Simulation summary

We ran DFT-HSE06 on a monoclinic RuCs4O4(010) slab (space group C2/m) (film thickness 6.6 Å) and found that its surface energy is 0.28 J/m2. When monoclinic Co3ZrSi2 (space group C2/m) is calculated with DFT (LDA), the density of states within about 0.4 eV of the Fermi level is 0.745 states/eV per atom. When In2Al8N8SbAs (space group P-4) is calculated with DFT-HSE06, the electron effective mass is 0.23 m_e. We ran SCAN+rVV10 on a tetragonal Pt4MoW(110) slab (space group P4/mmm) (film thickness 3.9 Å) and found that its density of states within about 0.2 eV of the Fermi level is 1.051 states/eV per atom. In the lab, ZnTe (F-43m) shows a band gap of 2.39 eV (2 K). When zinc-blende ZnTe is calculated with HSE12s, the theoretical widest gap near the Fermi level is 2.385 eV and the theoretical gap between filled and empty levels is 2.385 eV. We ran DFT-HSE06 on Ti substituting for Si in Ni3Si (space group Pm-3m) (1 in 8) and found that its density of states within about 0.4 eV of the Fermi level is 0.399 states/eV per atom. We ran rVV10 on W on the Sn site (W(Sn)) (next to 6 Te) in trigonal SnZrS2Te2 (space group P3m1) (site fraction 1/8) and found that its density of states within about 0.4 eV of the Fermi level is 0.429 states/eV per atom. We ran r2SCAN+rVV10 on the (110) surface of WO2 (space group Fm-3m) (8.6 Å film) (remark: doubtful: it includes the strain energy of another functional's geometry) and found that its surface energy is 1.64 J/m2. When a tetragonal NiCo2Y3(110) slab (space group P4/mmm) (film thickness 7.0 Å) is calculated with DFT-PBEsol, the surface energy is 1.45 J/m2. We ran DFT (LDA) on Mg substituting for Ge in GeS2 (space group P42/nmc) (1 in 8) (remark: doubtful: it includes the strain energy of another functional's geometry) and found that its substitution energy is -0.07 eV. When the (100) surface of KNi2Sb2P2 (space group Immm) (6.3 Å film) is calculated with DFT-PBEsol, the density of states within about 0.2 eV of the Fermi level is 0.585 states/eV per atom. We ran DFT-r2SCAN on Ba on the Sr site (Ba(Sr)) in orthorhombic SnMg4Sr2Ge3 (space group C222) (site fraction 1/6) (remark: doubtful) and found that its density of states within about 0.4 eV of the Fermi level is 0.184 states/eV per atom.